Computed values

| Compound | Symmetry | Case | Theory | Remark | Result | lab value |
|---|---|---|---|---|---|---|
| Al2InSb3 | P1, no. 1 | neutral vacant In site (site 2 of 2), 24-atom supercell, referenced to the pure elements | DFT-r2SCAN | doubtful | formation energy E_f 2.85 eV | - |
| NaIn2Ga3O6 | - | sheet | DFT-PBEsol | doubtful | workfunction 4.23 eV | - |
| HfMoSi | Pnma | (100) surface, 10.4 Å film | DFT-r2SCAN | - | workfunction 3.31 eV | - |
| AgLiSe(1 0 0) surface | P2_1, no. 4 | slab thickness = 4.1 Å | vdW-DF-cx | doubtful: it includes the strain energy of another functional's geometry | E_surf 0.61 J m⁻² | - |
| Cs2BrCl | Fm-3m | - | PBE+D3(BJ) | - | atomic volume 37.9 A^3/atom | - |
| AgLi | I4_1/amd, no. 141 | - | LAK | doubtful: it includes the strain energy of another functional's geometry | ΔEf -0.10 eV atom⁻¹ | - |
| vacancy-ordered double perovskite Rb2PtCl6 | Fm-3m | - | DFT-PBE | - | atomic volume 29.8 A^3/atom | volume 26.82 Å³/atom (diffraction) |
| AlNb(0 1 0) surface | Cmmm, no. 65 | slab thickness = 12.9 Å | DFT-PBEsol | - | workfunction 4.19 eV | - |
| Lu4IrCuZn2 | R-3m | (10-10) surface, 5.5 Å film | DFT-r2SCAN | - | E_surf 1.48 J m⁻² | - |
| GaNiRuTi | P4mm, no. 99 | - | PW91 | - | mean density of states in a window of roughly ±0.2 eV centred on EF 0.391 states/eV per atom | - |
| rocksalt ScP | Fm-3m, no. 225 | - | PW91 | - | mean density of states in a window of roughly ±0.2 eV centred on EF 0.127 states/eV per atom | - |
| Pd4Ni3Co | R-3m, no. 166 | - | DFT-PBEsol | - | crystallographic density Dx 10.78 g/cm^3; average nearest-neighbor distance 2.591 angstrom; lattice parameter a 5.302 angstrom; unit-cell edge length c 12.54 angstrom; average nearest-neighbor distance around Co (CN = 12) 2.621 angstrom; average nearest-neighbor distance around Ni (CN = 12) 2.621 angstrom | - |
| IrPt3Si4 | Pm | Sb substituting for Si (site 4 of 4), 1 in 16 | PET-OMat-S (machine-learned potential) | - | ΔE_sub 1.69 eV | - |
| 3R-WS2 | R3m | sheet, 4 layers | DFT (LDA) | doubtful | VBM depth below vacuum 5.14 eV | WS2 (R3m): ionisation energy 5.74 eV (film, 1 layer) |
| CoFeTaSc | P4mm, no. 99 | - | DFT-PBE | - | mean density of states in a window of roughly ±0.2 eV centred on EF 0.594 states/eV per atom; average band velocity magnitude at EF 3.208 10⁵ m/s; degree of spin polarisation around EF 62.70 %; maximum local spin moment 0.849 μB | - |
| Si | - | substitutional Mn impurity, 1-in-54 replacement | DFT-HSE06 | - | net magnetic moment of the simulation cell (spin only) 1 μB; maximum local spin moment 2.990 μB | - |
| VRu3Zr3Si2 | P-62m, no. 189 | - | DFT-r2SCAN | - | mean density of states in a window of roughly ±0.4 eV centred on EF 0.556 states/eV per atom | - |
| HfZr2CN2 | P-3m1 | - | DFT-PBE | - | mean density of states in a window of roughly ±0.4 eV centred on EF 0.286 states/eV per atom | - |
| ordered Sn0.2Si0.8C | P3m1, no. 156 | B-for-C substitution (site 4 of 5), 1-in-15 replacement | DFT-PBE | doubtful | net magnetic moment of the simulation cell (spin only) 0.104 μB; maximum local spin moment 0.014 μB | - |
| AlH3(0 1 0) surface | Pnnm, no. 58 | slab thickness = 7.3 Å | PBEsol+D3(BJ) | doubtful: the cells may differ in a second way, such as a distortion that only some of them made, so their differences needn't come from the stated change | VBM depth below vacuum 6.88 eV | - |
| NaH | Fm-3m | neutral H vacancy, 32-atom cell | DFT-PBEsol | - | mean outward displacement of first-shell atoms from the defect site 0.056 angstrom; maximum host-atom displacement 0.056 angstrom | - |
| LiPtF6 | R-3 | neutral F interstitial, 32-atom cell, from the pure elements | PET-MAD-S 1.6 (machine-learned potential) | - | formation energy E_f 1.49 eV | - |
| HgMg2S2Se | P3m1, no. 156 | neutral interstitial Cu atom, 24 atoms per supercell | DFT-PBE | - | calculated largest gap near EF 0.341 eV; calculated energy gap between occupied and unoccupied states 0.000 eV | - |
| PtS2 | - | nanosheet | DFT-PBE | - | EA 4.59 eV | - |